{"formula": "MgCdB4", "sg": "Cm", "xc": "r2SCAN-L", "remark": "doubtful: it includes the strain energy of another functional's geometry", "E_form [eV/atom]": 0.17}
{"formula": "GeBi2Te4", "sg": "R-3m", "case": "+1% biaxial strain in the (10-10) plane", "experimental value": "unstrained GeBi2Te4 (R-3m): volume 29.61 Å³/atom (diffraction)", "xc": "vdW-DF-C09", "volume per atom [Å³ per atom]": 32.1}
{"formula": "Zn3FeS4", "sg": "I-42m", "xc": "HSE06 hybrid DFT", "largest single-site spin moment (m_max) [Bohr magnetons]": 3.454}
{"formula": "Ag1 Ba1 Mg2 Si1", "sg": "#107", "xc": "mBEEF", "remark": "doubtful: it includes the strain energy of another functional's geometry", "E_form [eV/atom]": -0.34}
{"formula": "CaS2", "sg": "Pa-3", "xc": "rev-vdW-DF2", "polycrystalline transverse sound velocity [km/s]": 2.620, "Debye temperature from elastic wave velocities [K]": 303.8}
{"formula": "La2RhIn4Ge2", "sg": "I4/mmm", "xc": "MACE-MPA-0 (machine-learned potential)", "E_form [eV/atom]": -0.57}
{"formula": "Nb2Mn3Co", "sg": "R-3m", "xc": "RPA@r2SCAN", "E_form [eV/atom]": -0.17}
{"formula": "Br6 Cs2 Hg1 Pd1", "sg": "#139", "case": "uniaxial strain ε = -1% along [100]", "xc": "r2SCAN meta-GGA", "volume per atom [Å³ per atom]": 34.7}